Calculated properties

We ran r²SCAN on Ti₆AlSi [P6̄m2, #187] and found that its heat of formation is -0.38 eV atom⁻¹.

We ran r²SCAN on Pr₂Ru₃Ge₅ [Ibam, #72] and found that its heat of formation is -0.67 eV atom⁻¹.

We ran r²SCAN on HfTi3N [C2/m] and found that its heat of formation is -0.83 eV atom⁻¹.

We ran r²SCAN on Sc₂AsS [R3̄m, #166] and found that its heat of formation is -1.87 eV atom⁻¹.

When Sr₂SiS₄ [Pnma, #62] is calculated with r²SCAN, the heat of formation is -1.80 eV atom⁻¹.

We ran r²SCAN on MnGa₇Al₂₄N₃₂ [Cm, #8] and found that its heat of formation is -1.36 eV atom⁻¹.

We ran r2SCAN+rVV10 on Ba₃Sb₂S₇ [C2/c, #15] and found that its heat of formation is -1.47 eV atom⁻¹.

When BiAuMo₂O₈ [C2/m, #12] is calculated with r2SCAN+rVV10, the heat of formation is -1.68 eV atom⁻¹.

When Na2ReBr6 [R-3] is calculated with r2SCAN+rVV10, the heat of formation is -1.04 eV atom⁻¹.

When Rb2RuONBr5 [Pnma] is calculated with r2SCAN+rVV10, the heat of formation is -1.12 eV atom⁻¹.

When TmPt2B [P6222] is calculated with r²SCAN, the heat of formation is -1.13 eV atom⁻¹.

We ran r²SCAN on Zr₈C₃N₂ [C2/m, #12] and found that its heat of formation is -1.14 eV atom⁻¹.

We ran LDA on Ti₆Ge₅ [Ibam, #72] and found that its heat of formation is -0.76 eV atom⁻¹. As measured, Ti6Ge5 (Ibam) has a formation enthalpy of -772 kJ/mol (give or take 0.052, by the third law with an estimated entropy, at 298 K, by Knudsen effusion mass spectrometry).

We ran PBEsol on Ti₈CN₇ [Fm3̄m, #225] and found that its heat of formation is -1.81 eV atom⁻¹.

When BaMgF4 [Cmc21] is calculated with r²SCAN, the heat of formation is -4.02 eV atom⁻¹.

When LuAuAl [P-62m] is calculated with r²SCAN, the heat of formation is -0.84 eV atom⁻¹.

We ran r²SCAN on Fe5Co2 [R-3m] and found that its heat of formation is -0.15 eV atom⁻¹.

When LiMgPdSb [F4̄3m, #216] is calculated with r2SCAN+rVV10, the heat of formation is -0.60 eV atom⁻¹.

We ran r²SCAN on La₃HgN [C2/m, #12] and found that its heat of formation is -0.94 eV atom⁻¹.

When CuSbAs₂ [I4̄2d, #122] is calculated with r²SCAN, the heat of formation is 0.04 eV atom⁻¹.

When Dy₃Ni₃Ga₈ [Immm, #71] is calculated with r²SCAN, the heat of formation is -0.64 eV atom⁻¹.

We ran r²SCAN on CsAu₃Si₂ [P6/mmm, #191] and found that its heat of formation is -0.09 eV atom⁻¹.

When B19 WIr is calculated with PBEsol, the heat of formation is -0.32 eV atom⁻¹.

When Hf6N5 [C2/m] is calculated with r²SCAN, the heat of formation is -1.74 eV atom⁻¹.

We ran r2SCAN+rVV10 on Cr₁₆Ta₁₅VO₈₈ [R3m, #160] and found that its heat of formation is -2.35 eV atom⁻¹.

We ran r²SCAN on Nb₂Cr₂C₃ [Cmcm, #63] and found that its heat of formation is -0.19 eV atom⁻¹.

When Tb2Ir2Cu [Immm] is calculated with r²SCAN, the heat of formation is -0.75 eV atom⁻¹.

When L12-ordered CoNi₃ is calculated with r²SCAN, the heat of formation is 0.02 eV atom⁻¹.

We ran PBEsol on Nb4GaB [P4/mcc] and found that its heat of formation is -0.43 eV atom⁻¹.

When RuTaO₄ [Cmmm, #65] is calculated with r²SCAN, the heat of formation is -2.14 eV atom⁻¹.

When Ti₃Re₂Au [P4/mmm, #123] is calculated with r²SCAN, the heat of formation is -0.50 eV atom⁻¹.

We ran r²SCAN on Au₇Sb [Fm3̄m, #225] and found that its heat of formation is 0.08 eV atom⁻¹.